Calculated properties

Ru3Co2Rh3 [Pmm2]
functional: BEEF-vdW
remark: doubtful
atomic volume: 13.4 Å³/atom

SbNiF$_{6}$ [R$\bar{3}$], under 6 GPa
functional: DFT (PBEsol)
atomic volume: 11.9 Å³/atom

Ga2AsTe [P63/mmc]
functional: DFT (PBEsol)
atomic volume: 21.3 Å³/atom

TiW2TaC4 [P2/m]
functional: DFT (PBEsol)
atomic volume: 10.3 Å³/atom

V$_{2}$Ta$_{4}$Ge$_{5}$ [Ibam]
functional: DFT (PBEsol)
atomic volume: 15.2 Å³/atom

Hg$_{2}$CdMg$_{2}$Te$_{5}$ [C2]
functional: DFT (PBEsol)
atomic volume: 34.0 Å³/atom

Ga$_{2}$Te$_{3}$ [Fmm2]
functional: rev-vdW-DF2
atomic volume: 28.3 Å³/atom

chalcopyrite SnZnAs$_{2}$, (001) biaxial strain, ε = -1.5%
functional: PET-OMat-S (machine-learned potential)
atomic volume: 25.9 Å³/atom
experiment: unstrained SnZnAs2 (I-42d): volume = 25.04 Å³/atom (diffraction)

Mn4CoRh7Al4 [P-43m]
functional: DFT (PBEsol)
atomic volume: 13.0 Å³/atom

SiGe9 [I-4m2]
functional: r2SCAN meta-GGA
atomic volume: 22.5 Å³/atom

Al$_{5}$Ga$_{3}$N$_{7}$P [P3m1]
functional: PET-OMAD-S (machine-learned potential)
atomic volume: 11.7 Å³/atom

VHfRu$_{2}$N$_{4}$ [R3m]
functional: PET-OMat-S (machine-learned potential)
atomic volume: 10.2 Å³/atom

In$_{3}$BAl$_{2}$Sb$_{6}$ [Pmm2]
functional: DFT (PBEsol)
atomic volume: 29.6 Å³/atom

Cs$_{3}$FrH$_{4}$O$_{4}$ [P1], P1 ordered phase, 40% dissimilar pairs
functional: PET-MAD-S 1.6 (machine-learned potential)
atomic volume: 18.8 Å³/atom

BiIn [P4/nmm]
functional: mBEEF
atomic volume: 31.0 Å³/atom
experiment: volume = 29.88 Å³/atom (diffraction)

Cs2CaZn2S4 [C2/m]
functional: DFT-LDA
atomic volume: 24.1 Å³/atom